First-principles data

compound  space group  system  theory  remark  result  measured
Ba3ScO  Pm-3m  -  hybrid DFT (HSE06)  -  theoretical band gap 0.00 eV  -
MgV2O4  I4_1/amd  -  SCAN+rVV10  not the ground state  density of states within about 0.4 eV of the Fermi level 0.509 states/eV per atom; spin polarisation near the Fermi level 99.82 %; largest spin moment on one atom 1.835 μB  ordered moment 0.7 μB (for V, neutron diffraction)
CoPdGe4  R-3m  gallium dopant on a cobalt site, substituted fraction x = 1/4  hybrid DFT (HSE06)  -  density of states within about 0.4 eV of the Fermi level 0.294 states/eV per atom  -
Ga7AlN5As3  P3m1  lead dopant on a gallium site (next to 1 N), substituted fraction x = 1/14  DFT-PBEsol  doubtful: the cell isn't fully relaxed  density of states within about 0.4 eV of the Fermi level 0.105 states/eV per atom  -
RaCoO6At  P312  -  hybrid DFT (HSE06)  -  formation energy -1.15 eV per atom  -
Ni5Pt4  I4/mmm  -  PET-OMat-S (machine-learned potential)  -  volume 13.1 Å³ per atom  -
In2TiSe3  P2_1/m  -  rev-vdW-DF2  -  volume 25.0 Å³ per atom  -
BaN3Cl  P2_1/m  -  DFT (r2SCAN)  -  theoretical widest gap near the Fermi level 4.532 eV; theoretical gap between filled and empty levels 4.532 eV  -
beta-B2O3  -  (010) face, slab thickness = 9.2 Å  HISS  -  electron affinity 0.53 eV  -
Y3ScIn4N8  Cm  -  DFT (r2SCAN)  -  lattice constant a 21.80 Å; lattice constant b 3.365 Å; lattice constant c 5.795 Å  -
Pb6S5  C2/m  (110) surface, 5.9 Å film  DFT-PBEsol  -  surface energy 0.33 J/m²  -
WCoGe  P-62m  (10-10) face, slab thickness = 15.6 Å  HSE12s  doubtful: the cells may be in different spin or electronic states, so their differences needn't come from the stated change  net magnetic moment 0.70 μB per atom  -